DFT results

## Hf₂CdP₂ (P4mm, no. 99), 10 GPa
r2SCAN meta-GGA results
density of states within about 0.2 eV of the Fermi energy: 0.500 states/eV per atom

## beta-PdH, ε_biax = -0.8% in the (001) plane
DFT (PBEsol) results
density of states within about 0.2 eV of the Fermi energy: 0.234 states/eV per atom
Fermi velocity averaged over the Fermi surface: 7.758 10⁵ m/s
total energy per atom referenced to zero strain: 0.540 meV per atom
⟨σ∥⟩ (tension positive): -1.231 GPa

## Cs₂AuMnCl₆ (P3̄m1, no. 164), 2 GPa
RPBE results
density of states within about 0.2 eV of the Fermi energy: 0.415 states/eV per atom
DOS spin polarization near EF: 86.21 %
max. atomic spin moment ms: 4.116 Bohr magnetons

## Hg₂Zn₂Sb₂BrCl (P3m1, no. 156)
WC results
density of states within about 0.2 eV of the Fermi energy: 0.188 states/eV per atom

## Ag2Al3 (P-3m1), -4.5% uniaxial strain along [0001]
DFT (PBEsol) results
density of states within about 0.2 eV of the Fermi energy: 0.333 states/eV per atom

## 1T-TiTe2 (P-3m1), +2.4% uniaxial strain along [1-100], other dimensions held
revPBE results
density of states within about 0.2 eV of the Fermi energy: 0.469 states/eV per atom
Fermi velocity averaged over the Fermi surface: 4.358 10⁵ m/s

## MoReSe₄, sheet, uniaxially strained in-plane by +1.6%, normal to a shortest lattice vector
DFT (PBEsol) results
density of states within about 0.2 eV of the Fermi energy: 0.478 states/eV per atom

## ZrHf3Si4 (Pm)
r2SCAN meta-GGA results
density of states within about 0.2 eV of the Fermi energy: 0.213 states/eV per atom

## PdGeO2 (R-3m), -2.4% biaxial strain in the (0001) plane
r2SCAN meta-GGA results
density of states within about 0.2 eV of the Fermi energy: 0.653 states/eV per atom
Fermi velocity averaged over the Fermi surface: 2.164 10⁵ m/s

## Hg₂AsCl (P3m1, no. 156)
DFT (PBE) results
density of states within about 0.2 eV of the Fermi energy: 0.174 states/eV per atom

## AuAgPb₃ (C2, no. 5), [001] axis strained by -4.5%, remaining dimensions unchanged
DFT (PBE) results
density of states within about 0.2 eV of the Fermi energy: 0.411 states/eV per atom

## ZrSe₂ (Fm3̄m, no. 225)
revTPSS results
remark: doubtful
density of states within about 0.2 eV of the Fermi energy: 0.482 states/eV per atom

## CoNi₃Ge₂Si₂ (Pm, no. 6)
optB88-vdW results
density of states within about 0.2 eV of the Fermi energy: 0.279 states/eV per atom

## BiAlH₆ (Fm3̄m, no. 225)
DFT (PBE) results
density of states within about 0.2 eV of the Fermi energy: 0.092 states/eV per atom

## Nb₃Mo₃PtAl (Pmm2, no. 25), ε_[100] = -1%, uniaxial
PW91 results
density of states within about 0.2 eV of the Fermi energy: 1.131 states/eV per atom

## TaAl (P4/mmm, no. 123), ε_[001] = -1%, uniaxial
revPBE results
density of states within about 0.2 eV of the Fermi energy: 0.382 states/eV per atom

## TaSn₂S₆ (P3̄m1, no. 164)
r2SCAN meta-GGA results
density of states within about 0.2 eV of the Fermi energy: 0.231 states/eV per atom

## RhCu (P6̄m2, no. 187), (0001) biaxial strain, ε∥ = +2%, ε⊥ = 0
DFT (PBEsol) results
density of states within about 0.2 eV of the Fermi energy: 1.399 states/eV per atom
Fermi velocity averaged over the Fermi surface: 2.695 10⁵ m/s
DOS spin polarization near EF: -15.94 %
max. atomic spin moment ms: 0.267 Bohr magnetons
total energy per atom referenced to zero strain: 15.09 meV per atom
⟨σ∥⟩ (tension positive): 9.486 GPa

## LiAuTaCl6 (R3)
rev-vdW-DF2 results
density of states within about 0.2 eV of the Fermi energy: 0.627 states/eV per atom

## Hf2Au3Al3 (Amm2), on the lattice of Hf2Au3Ga3
DFT (PBEsol) results
density of states within about 0.2 eV of the Fermi energy: 0.468 states/eV per atom

## H-phase Ti₂CS
DFT (PBEsol) results
remark: doubtful
density of states within about 0.2 eV of the Fermi energy: 0.255 states/eV per atom

## SrAl₂Si₂ (P3̄m1, no. 164)
r2SCAN meta-GGA results
density of states within about 0.2 eV of the Fermi energy: 0.088 states/eV per atom
temperature of fusion (T_fus): 1298 K
observed: melting point = 1293 K (thermal analysis)

## YCu₂Er (Fm3̄m, no. 225), in the YCu₂In lattice
r2SCAN meta-GGA results
density of states within about 0.2 eV of the Fermi energy: 0.694 states/eV per atom
Fermi velocity averaged over the Fermi surface: 3.901 10⁵ m/s
DOS spin polarization near EF: -26.92 %
Hill-averaged shear modulus GH: 47.39 GPa
VRH-averaged elastic modulus E: 125.8 GPa
elastic stiffness c11: 170.0 GPa

## Si₄GeCSn₂ (Cm, no. 8)
TPSS results
density of states within about 0.2 eV of the Fermi energy: 0.116 states/eV per atom

## MnFe (P4/mmm, no. 123), ε_biax = -1.5% in the (100) plane
DFT (PBE) results
remark: doubtful
density of states within about 0.2 eV of the Fermi energy: 1.529 states/eV per atom
Fermi velocity averaged over the Fermi surface: 3.121 10⁵ m/s
total energy per atom referenced to zero strain: 9.098 meV per atom
⟨σ∥⟩ (tension positive): -9.699 GPa

## Nb2S5 (I4/mmm), at 2 GPa
DFT (PBE) results
density of states within about 0.2 eV of the Fermi energy: 0.431 states/eV per atom

## Ta₃Al₅ (Pmmm, no. 47)
DFT (PBE) results
density of states within about 0.2 eV of the Fermi energy: 0.505 states/eV per atom

## Sr₂NbSnO₆ (Fm3̄m, no. 225)
DFT-LDA results
density of states within about 0.2 eV of the Fermi energy: 0.199 states/eV per atom

## SiC (Pmma, no. 51), 2 GPa
r²SCAN+D4 results
density of states within about 0.2 eV of the Fermi energy: 0.181 states/eV per atom
Fermi velocity averaged over the Fermi surface: 8.813 10⁵ m/s

## Ag₆NBr₃ (Fm3̄m, no. 225)
DFT (PBEsol) results
remark: doubtful
density of states within about 0.2 eV of the Fermi energy: 0.042 states/eV per atom

## AlCo₂Ni (P2₁/m, no. 11)
vdW-DF results
density of states within about 0.2 eV of the Fermi energy: 0.881 states/eV per atom
DOS spin polarization near EF: -37.43 %
max. atomic spin moment ms: 1.280 Bohr magnetons

## Cu₂GeHfO₄ (P3̄m1, no. 164)
r2SCAN meta-GGA results
density of states within about 0.2 eV of the Fermi energy: 0.260 states/eV per atom